PBE+D3(BJ) gives YTaSe2S4 (space group Pm, #6) a mean atomic volume of 21.3 Å³/atom.

In the lab, CdSe (P63mc) shows an ionisation energy of 6.6 eV (photoemission threshold). DFT (r2SCAN) predicts that the wurtzite CdSe(11-20) surface (space group P63mc, #186) (film thickness 8.6 Å) has an IP of 6.12 eV.

MACE-MPA-0 (machine-learned potential) gives CuFeSe2 (space group P3m1) an elastic stiffness coefficient c44 of 11.93 GPa, a Poisson's ratio (Voigt–Reuss–Hill average) of 0.404, a polycrystalline longitudinal sound velocity of 3.605 km/s, a polycrystalline shear wave velocity of 1.445 km/s and a θD from the mean sound velocity of 175.5 K.

optB86b-vdW gives Si2CGe (space group R3m) an electronic DOS in a window of about ±0.2 eV centered on the Fermi energy of 0.225 states/eV per atom and a mean magnitude of the group velocity on the Fermi surface of 7.713 10⁵ m/s.

DFT-PBEsol gives SnMgO2 (space group P21/m, #11) a calculated Eg^dir of 2.337 eV.

DFT (r2SCAN) predicts that the ordered W0.75Mo0.25Si2(010) surface (space group Immm, #71) (film thickness 7.9 Å) has an electron work function of 4.63 eV.

WC gives Co2IrPtNi4Si8 (space group Pm, #6) a calculated VBM–CBM gap of 0.00 eV.

DFT-PBEsol gives ordered ZnS0.5Te0.5 (space group R3m, #160) a calculated Eg^dir of 0.297 eV.

As measured, SnSe2 (P-3m1) has an electron affinity of 5.18 eV (n-type). PBE+D3(BJ) predicts that a sheet of 1T-SnSe2 (space group P-3m1) (1 layer) has an electron affinity of 5.18 eV.

PBE0@PBE gives the (11-20) surface of CdZrCSe (space group P3m1) (4.0 Å film) an IP of 4.96 eV.

MACE-MPA-0 (machine-learned potential) predicts that TiSiO4 (space group C2/m, #12) has a mean atomic volume of 10.3 Å³/atom.

AM05 gives a neutral Zn-on-In antisite defect (Zn_{In}) in ScZnInO4 (space group R3m, #160) (28-atom cell, chemical potentials of the pure elements) (remark: doubtful: it includes the strain energy of another functional's geometry) a formation energy of 2.52 eV.

Measurements on bulk AgGaS2 (I-42d) find a band gap of 2.6 eV. DFT-PBEsol predicts that the chalcopyrite AgGaS2(110) surface (film thickness 8.2 Å) has a calculated VBM–CBM gap of 1.74 eV.

DFT (LDA) predicts that InGa3Al2As2Sb4 (space group C2, #5) has an electronic DOS in a window of about ±0.4 eV centered on the Fermi energy of 0.381 states/eV per atom.

DFT-PBEsol predicts that the full-Heusler FeCo2In(110) surface (film thickness 6.2 Å) has a mean nearest-neighbour distance of 2.479 angstrom, a film thickness (nucleus to nucleus) of 4.896 angstrom and a shortest interatomic contact of 2.447 angstrom.

DFT (LDA) predicts that an isolated sheet of NbWS2Se2 (space group Cm, #8) (2-layer stack) (remark: doubtful) has an electron work function of 6.04 eV.

DFT-PBEsol predicts that Al6P4AsSb (space group Cm, #8) has a calculated largest spacing between adjacent energy levels near the Fermi level of 0.956 eV and a calculated energy of the lowest unoccupied state relative to the highest occupied state of 0.956 eV.

DFT-PBE gives the (110) surface of NiAu (space group P4/mmm) (8.3 Å film) an E_surf of 1.30 J/m².

HSE03 gives the YScInN3(010) surface (space group Imm2, #44) (film thickness 4.7 Å) an IP of 4.23 eV.

PET-OMat-S (machine-learned potential) gives substitutional Bi on the Ge site (Bi_{Ge}) (site 5 of 6) in ordered Si0.5Ge0.5 (space group P3m1, #156) (1 of 18 replaced) a substitutional energy of 1.38 eV.

DFT-PBE gives a film, in (010) orientation, of HfWO4 (~10 Å thick ({110} of the parent tetragonal lattice), outermost O replaced by Se) an electronic DOS in a window of about ±0.2 eV centered on the Fermi energy of 0.649 states/eV per atom.

Measurements on TiC (Fm-3m) find a mean surface energy of 1.19 J/m² (face). DFT (LDA) predicts that the B1 TiC(110) surface (film thickness 4.6 Å) (remark: doubtful: it includes the strain energy of another functional's geometry) has an E_surf of 4.20 J/m².

DFT (r2SCAN) gives a neutral native N interstitial (N_{i}) in TaNb2N3 (space group P-6m2, #187) (24-atom supercell) (remark: doubtful) an electronic DOS in a window of about ±0.4 eV centered on the Fermi energy of 0.192 states/eV per atom.

optB88-vdW predicts that NbW2CN2 (space group C2, #5) has an electronic DOS in a window of about ±0.4 eV centered on the Fermi energy of 0.276 states/eV per atom.

DFT-PBE gives Pb2HfSnO6 (space group Amm2, #38) a mean atomic volume of 14.4 Å³/atom.

DFT-PBE predicts that substitutional Ga on the Mg site (Ga_{Mg}) in AlB2-type MgB2 (1 of 8 replaced) has an a of 3.074 angstrom, a lattice constant c of 3.493 angstrom, an average bond length at the dopant site (12 nearest neighbors) of 2.487 angstrom and a change in average atomic volume of -0.673 %.

Measurements on undoped GeSe (Pnma) find a band gap of 1.0 eV (single crystal, optical absorption). DFT-PBEsol gives a neutral Se vacancy in rhombohedral GeSe (space group R3m) (32-atom cell) a calculated largest spacing between adjacent energy levels near the Fermi level of 0.449 eV and a calculated energy of the lowest unoccupied state relative to the highest occupied state of 0.449 eV.

DFT-PBE predicts that substitutional N on the C site (N_{C}) in ZnSiCS (space group R3m, #160) (1 of 7 replaced) has an electronic DOS in a window of about ±0.4 eV centered on the Fermi energy of 0.189 states/eV per atom.

DFT (LDA) gives a sheet of TiSSe (space group P3m1) (2 layers) a cleavage energy of 0.37 J/m².

In experiments on undoped AlP (F-43m), the band gap is 2.42 eV (298 K). DFT-PBEsol gives substitutional Zn on the Al site (Zn_{Al}) in cubic AlP (1 of 16 replaced) a calculated largest spacing between adjacent energy levels near the Fermi level of 1.442 eV and a calculated energy of the lowest unoccupied state relative to the highest occupied state of 0.000 eV.

PBE0 gives Li2BaTa2O7 (space group I4/mmm) a calculated largest spacing between adjacent energy levels near the Fermi level of 4.389 eV and a calculated energy of the lowest unoccupied state relative to the highest occupied state of 4.389 eV.

HSE06@PBE gives the beta-Ga2O3(100) surface (film thickness 11.9 Å) an IP of 8.39 eV.